Calculated properties

[PET-OMat-S (machine-learned potential)] TaVCN (space group No. 156), +3% (10-10) biaxial strain: E(ε) − E(0) = 37.47 meV atom⁻¹, average in-plane stress (tensile positive) = 18.88 GPa
[optB86b-vdW] ordered Sc0.5Al0.5N (space group No. 141) (remark: doubtful: it includes the strain energy of another functional's geometry): formation energy from the elements = -1.7 eV per atom
[GGA-PBE] Mg4TiSiO8 (space group No. 216): mean electronic dielectric constant ε_∞ = 3.449, orientationally averaged refractive index in the long-wavelength limit = 1.857, birefringence Δn (n_e − n_o) = 0.000
[r²SCAN] In3AsSb2 (space group No. 44): K_0 = 50 GPa
[SevenNet-0 (machine-learned potential)] Si3Ge2Sn (space group No. 156), -1.2% (10-10) biaxial strain: volume per atom = 23 Å³ per atom
[GGA-PBE] TiW2HfSi4 (space group No. 25): N(E) within ~0.2 eV of E_F = 0.393 states/eV per atom
[GGA-PBE] WMo2N3 (space group P-3m1) (remark: doubtful: it includes the strain energy of another functional's geometry): formation energy from the elements = -0.3 eV per atom
[LDA] TiTaO4 (space group Pmn21) (remark: doubtful: it includes the strain energy of another functional's geometry): formation energy from the elements = -3.2 eV per atom
[MACE-MPA-0+D3(BJ) (machine-learned potential)] KNaSeO4 (space group P-3m1): formation energy from the elements = -1.6 eV per atom
[HSE06@PBE] ordered In0.5Al0.5N (space group No. 156): calculated bandgap = 2.1 eV [measured: In0.5Al0.5N (alloy, wurtzite, P63mc): optical gap 2.56 eV (film, sputtered on sapphire, degenerate n-type 10^20-10^21 cm-3, Burstein-Moss shifted)]
[MACE-MPA-0 (machine-learned potential)] ZrTaCN (space group No. 123): volume per atom = 12 Å³ per atom
[r²SCAN] NbCoCu (space group No. 74) (remark: doubtful: the cells may be in different spin or electronic states, so their differences needn't come from the stated change): formation energy from the elements = 0.0 eV per atom
[GGA-PBE] Ag2Pb3 (space group P-3m1), on the lattice of Ag2Sn3: mean nearest-neighbour (NN) spacing = 2.939 Å, avg. 1NN shell distance (Pb site) = 3.222 Å
[PET-OMat-S+D3(BJ) (machine-learned potential)] zinc-blende ZnS (space group No. 216), +2.4% (001) biaxial strain: volume per atom = 20 Å³ per atom [measured: unstrained ZnS (F-43m): volume 19.84 Å³/atom (diffraction)]
[PW91] BiSBr, freestanding sheet: valence band maximum below the vacuum level = 6.8 eV
[MACE-MPA-0 (machine-learned potential)] Pt2Ni2SiGe3 (space group No. 6) (remark: without LO-TO splitting): highest Γ-point phonon frequency = 310 1/cm
[PBE+U] Sr3Fe2TeO9 (space group P-3m1): formation energy from the elements = -2.4 eV per atom
[GGA-PBE] TiSiO4 (space group No. 65): hole effective mass m_h* harmonically averaged over directions = 1.884 m_0, shear modulus (VRH average) = 144.5 GPa, modulus of elasticity (Hill average) = 359.9 GPa, VRH Poisson's ratio = 0.245, longitudinal wave speed c_L in a polycrystal = 10.17 km s⁻¹
[RPBE] SnSb (space group P4/mmm): volume per atom = 30 Å³ per atom [measured: SnSb (Fm-3m): volume 28.79 Å³/atom (diffraction)]
[HSE] Ga2BiSb3Te9, freestanding sheet (remark: doubtful: the step to a band edge, which was taken from another method's bands, may not hold here): calculated smallest valence-to-conduction band gap at the same k-point = 0.659 eV
[HSE03] InGa2PAs2 (space group No. 156): calculated smallest valence-to-conduction band gap at the same k-point = 0.388 eV
[PET-OMAD-S (machine-learned potential)] HfNb3N4 (space group No. 187), -1.5% (10-10) biaxial strain: volume per atom = 10 Å³ per atom
[GGA-PBE] BiPd (space group Cmc21), +1.5% uniaxial strain along [100]: a = 9.057 Å, b lattice parameter = 7.268 Å, c-axis length = 10.71 Å, density ρ = 11.89 g/cc, mean nearest-neighbour (NN) spacing = 2.906 Å, shortest Bi–X distance (X in the first shell) = 2.878 Å [measured: BiPd (Cmc21): a = 8.707, b = 7.203, c = 10.662 Å (diffraction, on the paper's own axes); unstrained BiPd (sobolevskite, P63/mmc): density 11.88 g/cm³ (X-ray density)]
[PBE+D3(BJ)] Bi3Te2Se (space group No. 156), -1.6% (0001) biaxial strain: a = 4.294 Å, c-axis length = 23.73 Å, density ρ = 8.422 g/cc, mean nearest-neighbour (NN) spacing = 3.025 Å, shortest Te–X distance (X in the first shell) = 3.045 Å, longest Te bond length in the first coordination shell = 3.468 Å